La2Pd4Sn3Si (P-4m2) by HISS -> calculated band gap E_g 0.0 eV
TiSiSe (#129), in the unit cell of ZrSiSe by DFT (PBEsol) -> calculated band gap E_g 0.0 eV
SrTl2MoWO8 (R3m) by mBJ -> calculated band gap E_g 4.3 eV
Sr3N2 (tristrontium dinitride) (#12), +3% [100] uniaxial strain by PET-OMat-S (machine-learned potential) -> strain energy E_s 1.453 meV atom⁻¹, σ (uniaxial, tension positive) 0.066 GPa
CrTi4N4 (#87), +3.6% biaxial strain parallel to (001) by r2SCAN meta-GGA (remark: doubtful) -> strain energy E_s 25.12 meV atom⁻¹
Mn2Ge (P63/mmc), +1.5% biaxial strain in the (0001) plane by DFT (PBEsol) -> strain energy E_s 6.876 meV atom⁻¹, mean in-plane stress σ_∥ (positive = tensile) 6.150 GPa
rock-salt indium monoarsenide, at a pressure of 3 GPa by GFN1-xTB (tight binding) -> volume per atom 19 Å3/atom; vs expt.: InAs (F-43m) at ambient pressure: volume 27.79 Å³/atom (diffraction)
AlNi4Zr5 (#83) by r2SCAN meta-GGA -> volume per atom 17 Å3/atom